Computed values

Mn2ZrTiO6 (R3)
functional: DFT-LDA
volume per atom: 10.8 Å^3/atom

Bi2S3, freestanding sheet
functional: HSE06@PBE
E_vac − E_CBM: 4.19 eV

CdHgZnS3 (P3m1, trigonal), biaxial ε∥ = +1%, (0001) plane
functional: PET-MAD-S 1.6 (machine-learned potential)
lowest optical phonon frequency at Γ (imaginary shown as negative): 28.31 cm^-1

chalcopyrite MgSiN2, +1% axial strain in the [001] direction
functional: DFT (PBEsol)
volume per atom: 10.6 Å^3/atom

MnZnO2 (P3m1, trigonal), biaxial ε∥ = +1.5%, (0001) plane
functional: DFT (PBEsol)
magnetic moment per atom: 1.24 μB/atom

ScInN2 (R-3m, rhombohedral), biaxial ε∥ = +2%, (0001) plane
functional: GW (G0W0@PBE)
calculated band-gap energy: 2.67 eV

NiPt (R-3m, rhombohedral), biaxial ε∥ = +2%, (0001) plane
functional: DFT (PBE)
out-of-plane strain ε⊥ for the (0001) orientation: -1.495 %

Cs3CoZn2F9 (P6_3/mmc, hexagonal)
functional: PBE+U
volume per atom: 16.5 Å^3/atom

LaTeCl (P4/nmm, tetragonal), -1.2% axial strain in the [110] direction
functional: PBE0
calculated minimum direct band gap: 1.758 eV

NaCl-type SnSe, biaxial ε∥ = +1.5%, (001) plane
functional: DFT-LDA
volume per atom: 26.2 Å^3/atom
observed: unstrained SnSe (Fm-3m): volume 27.27 Å³/atom (diffraction)

tetragonal CsPb2Cl5 (I4/mcm, tetragonal)
functional: DFT (PBEsol)
calculated minimum direct band gap: 3.866 eV

ReCl6 (R-3), at 4 GPa
functional: DFT (PBEsol)
near-Fermi-level density of states (DOS, window half-width ≈ 0.2 eV): 0.558 states/eV per atom
spin polarization near the Fermi level: 51.51 %
largest local magnetic moment (spin contribution): 0.769 μ_B

K2ReCl3Br3 (R3m), +1.5% shear strain between [0001] and [1-100]
functional: DFT (PBEsol)
magnetic moment per atom: 0.33 μB/atom

Pb2SSe (Pmm2)
functional: WC
remark: doubtful
volume per atom: 27.6 Å^3/atom

hexagonal-diamond Ge (P6_3/mmc, hexagonal), +1.5% [1-100]/[0001] shear strain
functional: DFT (PBE)
strain energy: 0.606 meV atom⁻¹
shear component of the stress tensor: 0.529 GPa

Al2TaNbS8 (C2, monoclinic), +3% (001) biaxial strain, out-of-plane dimension fixed
functional: HSE06@PBE
calculated band-gap energy: 2.68 eV

HgMgSe2 (P3m1, trigonal)
functional: DFT (r2SCAN)
remark: without LO-TO splitting
maximum zone-center phonon frequency (no LO-TO splitting): 270 cm^-1

PbSnH8 (Amm2, orthorhombic)
functional: rev-vdW-DF2
volume per atom: 12.0 Å^3/atom

MgLa2O4 (I4/mmm, tetragonal), +2.4% axial strain in the [110] direction
functional: SevenNet-0 (machine-learned potential)
strain energy: 3.524 meV atom⁻¹
stress along the uniaxial loading direction (positive for tension): 3.382 GPa

InGaTe2, sheet
functional: HSE06@PBE
VBM depth below vacuum: 5.75 eV

InScO3 (R-3c, rhombohedral)
functional: DFT (PBEsol)
remark: without LO-TO splitting
maximum zone-center phonon frequency (no LO-TO splitting): 642 cm^-1

MnSnTa2O8 (C2/m, monoclinic), spins antiparallel between neighbouring (001) planes
functional: LDA+U
remark: doubtful: it includes the strain energy of another functional's geometry
energy relative to the FM-initialized state: -1.48 meV per Mn atom

Ni2MoO6 (P4_2/mnm, tetragonal)
functional: PBE+U
volume per atom: 10.5 Å^3/atom

Ge3Si5 (Pm), -0.8% uniaxial strain along [100]
functional: HSEsol
calculated minimum direct band gap: 0.717 eV